DFT results

| crystal | space group | method | atomic volume [Å^3/atom] | measured |
|---|---|---|---|---|
| NaYbSe₂ | P6₃/mmc | r²SCAN | 25 | NaYbSe2 (R-3m): volume = 24.67 Å³/atom (298 K, diffraction) |
| PtCu₂ | P3̄m1 | BLYP | 14 | - |
| Na₂Li₄Ac₂BiSb₃ | Cm | PET-MAD-S 1.6 (machine-learned potential) | 26 | - |
| SrZrN₂ | I4̄2d | r2SCAN-L | 18 | - |